Calculated properties

vdW-DF run on tetragonal ordered Ge0.75Sn0.25 (P-4m2) finished: incompressibility = 42 GPa
rigid-ion Morse (force field) run on rhombohedral MgNi3O4 (R-3m) finished: incompressibility = 186 GPa
DFT-LDA run on cubic ordered Mg0.75Zn0.25O (Pm-3m) finished: incompressibility = 167 GPa
PET-OMAD-S (machine-learned potential) run on Li3Bi (P63/mmc) finished: incompressibility = 24 GPa
MACE-MPA-0 (machine-learned potential) run on Ba2TiPbO6 (P4/mmm) finished: incompressibility = 122 GPa
SevenNet-l3i5 (machine-learned potential) run on trigonal Cu2ZnSnO4 (P-3m1) finished: incompressibility = 110 GPa
SevenNet-l3i5 (machine-learned potential) run on monoclinic LaYTa2O8 (C2) finished: incompressibility = 135 GPa
PET-OMat-S+D3(BJ) (machine-learned potential) run on tetragonal ordered GaP0.8As0.2 (I-4) finished: incompressibility = 78 GPa
EAM (force field) run on WCoCu (P3112) finished: incompressibility = 230 GPa
PET-OMat-S (machine-learned potential) run on hexagonal Cu2SnBi (P-6m2) finished: incompressibility = 73 GPa
PET-OMat-S (machine-learned potential) run on tetragonal La2CoVO6 (P4/mmm) finished: incompressibility = 138 GPa
r2SCAN meta-GGA run on hexagonal CsSn2AsBr2 (P-6m2) finished: incompressibility = 30 GPa
PET-OMAD-S (machine-learned potential) run on defect chalcopyrite ZnGa2Se4 finished: incompressibility = 41 GPa; vs experiment: ZnGa2Se4 (defect stannite, I-42m): bulk modulus = 47 GPa (powder, 300 K, high-pressure X-ray diffraction)
PET-OMat-S (machine-learned potential) run on monoclinic TaNbMoSi6 (P2) finished: incompressibility = 187 GPa
PET-OMat-S (machine-learned potential) run on rhombohedral SnPb3Te4 (R3m) finished: incompressibility = 30 GPa
SevenNet-0+D3(BJ) (machine-learned potential) run on monoclinic Li6LaYP4 (P2/m) finished: incompressibility = 66 GPa
PET-OMat-S (machine-learned potential) run on Zr2InTe3 (P-3m1) finished: incompressibility = 41 GPa
PET-OMAD-S (machine-learned potential) run on trigonal PbSn2SSe2 (P3m1) finished: incompressibility = 53 GPa
SevenNet-l3i5 (machine-learned potential) run on monoclinic BaPI (Cc) finished: incompressibility = 26 GPa
PET-MAD-S 1.6 (machine-learned potential) run on rhombohedral Ta6NbC7 (R-3m) finished: incompressibility = 249 GPa
PET-OMat-S (machine-learned potential) run on rhombohedral ordered Sr0.5Ca0.5 (R-3m) finished: incompressibility = 13 GPa
MACE-MPA-0 (machine-learned potential) run on monoclinic ordered WNbGe0.5Si3.5 (Pm) finished: incompressibility = 229 GPa
PET-OMat-S (machine-learned potential) run on rhombohedral FeRu (R-3m) (remark: not the ground state) finished: incompressibility = 128 GPa
MACE-MPA-0 (machine-learned potential) run on tetragonal IrPtNiAl3 (P4mm) finished: incompressibility = 207 GPa
SevenNet-0 (machine-learned potential) run on monoclinic FePtNi2 (P2/m) finished: incompressibility = 173 GPa
DFT (PBEsol) run on fcc Co finished: incompressibility = 241 GPa; vs experiment: bulk modulus = 187 GPa (fcc)
Stillinger-Weber (force field) run on orthorhombic ordered Hg0.25Zn0.75Se0.5Te0.5 (Pmm2) finished: incompressibility = 64 GPa
MACE-MPA-0 (machine-learned potential) run on tetragonal ordered Sc0.5In0.5N (P4/mmm) finished: incompressibility = 181 GPa
PET-OMat-S (machine-learned potential) run on rocksalt TiC finished: incompressibility = 241 GPa; vs experiment: bulk modulus = 242 GPa (cubic, polycrystal, 293 K)
DFT (PBE) run on β-SnTe finished: incompressibility = 40 GPa; vs experiment: bulk modulus = 43.3 GPa (cubic, single crystal, 250 K, from single-crystal elastic constants)
PET-MAD-S 1.6 (machine-learned potential) run on Ti3AlSi (Pm-3m) finished: incompressibility = 108 GPa
MACE-MPA-0 (machine-learned potential) run on tetragonal Al2PN (P-4m2) finished: incompressibility = 127 GPa